Simulation summary

Li2VAlO4 (Pmmn, no. 59), neutral Li-on-vanadium antisite defect (Li(V)), 32 atoms per supercell
functional: GGA-PBE
theoretical maximum gap around the Fermi energy: 1.607 eV
theoretical occupied-unoccupied gap: 0.000 eV

NaMnO2 (P-1), neutral Na vacancy, 32-atom cell
functional: HSEsol
theoretical maximum gap around the Fermi energy: 1.538 eV
theoretical occupied-unoccupied gap: 0.847 eV
total spin magnetic moment of the cell: 1 μB
maximum local spin moment: 3.714 μB

ordered MoS1.5Se0.5 (Pmm2, no. 25), Se-site Te (Te(Se)), substitution level 1/4
functional: HSE
theoretical maximum gap around the Fermi energy: 1.233 eV
theoretical occupied-unoccupied gap: 1.233 eV
expt.: MoS1.5Se0.5 (alloy, P63/mmc): optical gap = 1.79 eV (1 layer, photoluminescence)

GaAlO3 (R3), neutral O interstitial, 40-atom cell
functional: PBE0
theoretical maximum gap around the Fermi energy: 6.158 eV
theoretical occupied-unoccupied gap: 6.158 eV
expt.: GaAlO3 (alloy, R-3c): band gap = 6.45 eV (film, XPS energy-loss onset)

phenacite-type germanium nitride
functional: GGA-PBE
theoretical maximum gap around the Fermi energy: 1.981 eV
theoretical occupied-unoccupied gap: 1.981 eV

ordered MoS0.5SeTe0.5 (P3m1, no. 156)
functional: PBE+D3(BJ)
theoretical maximum gap around the Fermi energy: 0.454 eV
theoretical occupied-unoccupied gap: 0.454 eV

willemite-II silicon nitride, N-site S (S(N)), substitution level 1/16
functional: DFT-LDA
theoretical maximum gap around the Fermi energy: 2.770 eV
theoretical occupied-unoccupied gap: 0.000 eV
expt.: undoped Si3N4 (amorphous): band gap = 5.0 eV (stoichiometric)

magnesium metavanadate (MgV2O6) (Amm2, no. 38), neutral vacancy on the O sublattice (v(O)) (2-fold site), 36 atoms per supercell
functional: GGA-PBEsol
remark: doubtful: the moment doesn't fit the electron count, so bands are partly filled on this k-mesh
theoretical maximum gap around the Fermi energy: 1.159 eV
theoretical occupied-unoccupied gap: 0.000 eV

CdZn5S5Se (P3m1, no. 156)
functional: HSE06@PBE
theoretical maximum gap around the Fermi energy: 2.186 eV
theoretical occupied-unoccupied gap: 2.186 eV

ordered Ge0.5Sn2.5N4 (F-43m, no. 216)
functional: HSE06@PBE
theoretical maximum gap around the Fermi energy: 1.498 eV
theoretical occupied-unoccupied gap: 1.498 eV

O3-sodium cobalt oxide (R-3m, no. 166), neutral vacancy on the O sublattice (V(O)), 28 atoms per supercell
functional: GGA-PBEsol
theoretical maximum gap around the Fermi energy: 0.734 eV
theoretical occupied-unoccupied gap: 0.734 eV

WMoSSe3 (P3m1), neutral Se vacancy (site 1 of 3), 24-atom cell
functional: GFN1-xTB (tight binding)
remark: doubtful: it relaxed to a cell whose proportions differ from the given one's by over 8%
theoretical maximum gap around the Fermi energy: 0.391 eV
theoretical occupied-unoccupied gap: 0.391 eV

GaInN2 (P3m1)
functional: AM05
theoretical maximum gap around the Fermi energy: 0.506 eV
theoretical occupied-unoccupied gap: 0.506 eV
expt.: In0.5Ga0.5N (alloy, wurtzite, P63mc): band gap = 1.75 eV (film, 295 K, optical absorption)

delafossite CuInO2 (R-3m)
functional: HSE03
theoretical maximum gap around the Fermi energy: 1.424 eV
theoretical occupied-unoccupied gap: 1.424 eV

GaAl5N6 (P3m1, no. 156), N-site C (C(N)) (site 5 of 6), substitution level 1/24
functional: GGA-PBEsol
theoretical maximum gap around the Fermi energy: 2.076 eV
theoretical occupied-unoccupied gap: 0.000 eV

LaY2LuO6 (P3m1, no. 156), Lu-site Sn (Sn(Lu)), substitution level 1/4
functional: B3LYP
remark: doubtful
theoretical maximum gap around the Fermi energy: 2.090 eV
total spin magnetic moment of the cell: 1 μB
maximum local spin moment: 0.364 μB

Rb3NbO8 (I-42m), neutral O vacancy (5-fold site), 24-atom cell
functional: HSE06@PBE
theoretical maximum gap around the Fermi energy: 5.008 eV
theoretical occupied-unoccupied gap: 5.008 eV

ordered MgS0.5Se0.5 (P-4m2, no. 115), Se-site P (P(Se)), substitution level 1/8
functional: mBJ
theoretical maximum gap around the Fermi energy: 3.077 eV
theoretical occupied-unoccupied gap: 0.000 eV

Ruddlesden–Popper Sr3Ti2O7, Sr-site La (La(Sr)) (12-fold site), substitution level 1/12
functional: HSE
theoretical maximum gap around the Fermi energy: 3.448 eV
theoretical occupied-unoccupied gap: 0.000 eV
expt.: undoped Sr3Ti2O7 (I4/mmm): band gap = 3.14 eV (powder, UV-visible diffuse reflectance)

silicon carbide (SiC) (Imm2, no. 44), C-site N (N(C)), -3% equibiaxial strain parallel to (110), N doping level 6.25%
functional: GFN1-xTB (tight binding)
theoretical maximum gap around the Fermi energy: 1.194 eV
theoretical occupied-unoccupied gap: 0.000 eV
expt.: undoped SiC (6H, P63mc): band gap = 2.86 eV (300 K)

ordered W0.5Mo0.5STe (P3m1, no. 156)
functional: HSE06@PBE
theoretical maximum gap around the Fermi energy: 0.936 eV
theoretical occupied-unoccupied gap: 0.936 eV

α-LiAlO2 (R-3m), neutral Al-on-Li antisite, 64-atom cell
functional: HSE06@PBE
theoretical maximum gap around the Fermi energy: 5.761 eV
theoretical occupied-unoccupied gap: 2.695 eV

ordered In0.25Ga0.25Al0.5Sb (Cm, no. 8), Sb-site Te (Te(Sb)) (next to 3 Al and 1 In), with 12.5% tellurium
functional: WC
theoretical maximum gap around the Fermi energy: 0.281 eV
theoretical occupied-unoccupied gap: 0.000 eV

CdZn2S2Se (Cm, no. 8)
functional: mBJ
theoretical maximum gap around the Fermi energy: 2.604 eV
theoretical occupied-unoccupied gap: 2.604 eV

half-Heusler YNiBi, neutral Y self-interstitial (Y(i)), 24 atoms per supercell
functional: GGA-PBE
remark: doubtful: the moment doesn't fit the electron count, so bands are partly filled on this k-mesh
theoretical maximum gap around the Fermi energy: 0.222 eV
theoretical occupied-unoccupied gap: 0.000 eV

nickel oxide (NiO) (R-3m, no. 166), Ni-site Fe (Fe(Ni)), substitution level 1/14
functional: PBE+U
theoretical maximum gap around the Fermi energy: 2.500 eV
theoretical occupied-unoccupied gap: 0.000 eV
expt.: undoped NiO (R-3m): band gap = 4.0 eV (powder, O K-edge x-ray emission and absorption)

HgAl2S4 (P-42m, no. 111), S-site Cl (Cl(S)), with 6.25% chlorine
functional: DFT-LDA
theoretical maximum gap around the Fermi energy: 0.976 eV
theoretical occupied-unoccupied gap: 0.000 eV

wurtzite cadmium telluride (P6_3mc, no. 186)
functional: HSE06@PBE
theoretical maximum gap around the Fermi energy: 1.354 eV
theoretical occupied-unoccupied gap: 1.354 eV
expt.: CdTe (P63mc): band gap = 1.47 eV (film, UV-Vis absorption)

sodium iodide (NaI) (Fm-3m, no. 225)
functional: PW91
theoretical maximum gap around the Fermi energy: 3.733 eV
theoretical occupied-unoccupied gap: 3.733 eV
expt.: band gap = 5.8 eV

wurtzite zinc telluride (P6_3mc, no. 186)
functional: HSE06@PBE
theoretical maximum gap around the Fermi energy: 2.329 eV
theoretical occupied-unoccupied gap: 2.329 eV
expt.: ZnTe (P63mc): band gap = 2.3 eV (nanostructure, micro-photoluminescence of single nanowires at room temperature)

Mg3Zn3Se5O (R3, no. 146), neutral vacancy on the Zn sublattice (V(Zn)) (site 1 of 3), 24 atoms per supercell
functional: r²SCAN
remark: doubtful
theoretical maximum gap around the Fermi energy: 1.601 eV

ordered Hf0.75Ti0.25O2 (P-43m, no. 215), neutral vacancy on the Hf sublattice (V(Hf)), 24 atoms per supercell
functional: HSE
remark: doubtful: the moment doesn't fit the electron count, so bands are partly filled on this k-mesh
theoretical maximum gap around the Fermi energy: 3.146 eV
theoretical occupied-unoccupied gap: 0.000 eV
total spin magnetic moment of the cell: 0.993 μB
maximum local spin moment: 0.427 μB